| crystal | space group | theory | remark | volume per atom [A^3/atom] | lab value |
|---|---|---|---|---|---|
| Nb3Te4 | P63/m | PET-OMat-S (machine-learned potential) | - | 26.6 | volume = 25.69 Å³/atom (diffraction) |
| Zr$_2$Rh$_2$Au | P4/mbm | GGA-PBEsol | - | 17.5 | - |
| RbK2Br3 | P-3m1, no. 164 | GGA-PBEsol | - | 36.6 | - |
| Ti$_2$Mn$_2$VFeAl$_2$ | P$\bar{4}$m2 | r²SCAN | doubtful | 14.2 | - |
| zinc-blende indium antimonide | F$\bar{4}$3m | GGA-PBEsol | - | 34.7 | volume = 33.85 Å³/atom (diffraction) |
| GaB$_5$N$_6$ | P$\bar{6}$2m | rev-vdW-DF2 | - | 9.7 | - |
| Sr$_4$AlIn$_3$ | Pm | WC | - | 34.1 | - |
| L10 TaIr | - | GGA-PBEsol | - | 15.6 | TaIr (Pmma): volume = 15.47 Å³/atom (diffraction) |
| YInAl$_2$ | P4/mmm | MACE-MPA-0 (machine-learned potential) | - | 21.3 | - |
| NbCoNiAl | F-43m | r²SCAN | - | 13.2 | - |
| Ba4Pd4Li3AgZn4 | R3m | r²SCAN | - | 24.6 | - |
| KHfS2 | R-3m | PET-MAD-S 1.6 (machine-learned potential) | - | 21.9 | - |
| TiP$_2$O$_6$F$_2$ | P$\bar{3}$ | vdW-DF3-opt2 | - | 13.0 | - |
| NiCu | Pmma | EAM (force field) | - | 11.5 | - |
| Hf$_4$Ti$_4$Ni$_3$Pd | Pm | r²SCAN | - | 16.9 | - |
| NaAg$_2$Cl$_3$ | I4/mmm | r2SCAN+D4 | - | 21.2 | - |
| AlSI | Pmn21 | r2SCAN+D3(BJ) | - | 29.7 | - |
| Pd$_3$Ni$_7$ | C2/m | MEAM (force field) | - | 12.3 | - |
| NbV2Cr | C2/m | PET-OMat-S (machine-learned potential) | - | 14.3 | - |
| Ba$_2$HgAs$_2$ | Cmc2$_1$ | r²SCAN | - | 32.9 | - |
| NiPtAgCuAl$_4$ | Pmm2 | r²SCAN | - | 14.1 | - |
| La$_5$As$_4$S | I4/mmm | PET-OMat-S (machine-learned potential) | - | 28.9 | - |
| In4Al2B2Sb7As | Imm2 | r²SCAN | - | 28.5 | - |
| CuSnSb | F$\bar{4}$3m | GGA-PBEsol | - | 22.4 | - |
| Mg$_2$Pd$_5$Ag$_3$Au$_2$ | Cm | EAM (force field) | - | 16.5 | - |
| Hg$_4$N$_2$ICl | P6$_3$/mmc | HSE | - | 27.4 | - |
| Ba$_2$LiAg$_3$Ge$_4$ | P$\bar{4}$m2 | GGA-PBEsol | - | 22.3 | - |
| MgMnNi2N | P4/mmm | GGA-PBEsol | - | 10.9 | - |
| MgSc$_2$Pd$_3$ | P4/mmm | vdW-DF2 | - | 18.7 | - |
| Hf$_3$ZnO | Cmcm | r²SCAN | - | 16.2 | - |
| TiPtGa | P63/mmc | r²SCAN | - | 15.2 | - |
| TaZn8 | I4/mmm | PET-OMat-S (machine-learned potential) | - | 15.1 | - |